When Eu2 H2 N2 Ru1 [I4/mmm] is calculated with DFT-r2SCAN, the formation energy is -0.8 eV per atom.
We ran DFT-r2SCAN on CaPtGe [P213] and found that its formation energy is -0.9 eV per atom.
When PtIn6Ga2O8 [Fm-3m] is calculated with DFT-PBE, the formation energy is -1.4 eV per atom.
When Cs1 P1 Rb2 [Fm-3m] is calculated with r²SCAN+rVV10, the formation energy is -0.3 eV per atom.
When Re3Se4Cl [P-1] is calculated with r²SCAN+rVV10, the formation energy is -0.6 eV per atom.
When As2 Ca2 Mg1 [Cmc21] is calculated with DFT-r2SCAN, the formation energy is -1.3 eV per atom.
When Li3Bi [Pm-3n] is calculated with DFT-r2SCAN, the formation energy is -0.6 eV per atom. Experiment gives Li3Bi (BiF3 type (D0_3), Fm-3m) a formation enthalpy of -0.581 eV/atom (298 K).
When Hf5 Mg2 Rh6 W5 [P-3m1] is calculated with DFT-PBE, the formation energy is -0.5 eV per atom.
We ran DFT-PBE on chromium sulfide chloride (CrSCl) [I41md] and found that its formation energy is -0.9 eV per atom.
We ran DFT-r2SCAN on RhCuZn2 [P4/mmm] and found that its formation energy is -0.4 eV per atom.
When Tl2HgF4 [Cmmm] is calculated with r²SCAN+rVV10, the formation energy is -1.7 eV per atom.
We ran DFT-r2SCAN on PON [Cc] and found that its formation energy is -1.3 eV per atom. When PON (alloy, I-42d) is measured, the formation enthalpy is -371.7 kJ/mol (298 K, high-temperature solution calorimetry in sodium molybdate melt).